Simulation summary

crystal & symmetry & measured & method & result \\
\hline
LiBH$_{4}$ & Pnma, no. 62 & - & PBE+D3 & volume 8 A^3/atom \\
LuN & Fm$\bar{3}$m, no. 225 & formation enthalpy -72.2 kcal/mol, or -1.57 eV/atom (NaCl type) & LDA & ΔE$_{f}$ -2.2 eV/atom \\
LuCd$_{4}$O$_{10}$B$_{3}$ & Cm, no. 8 & volume 11.77 Å³/atom (293 K, diffraction) & revPBE+D3 & volume 12 A^3/atom \\
cubic Ag$_{3}$PO$_{4}$ & - & volume 13.68 Å³/atom (diffraction) & B3LYP & volume 14 A^3/atom \\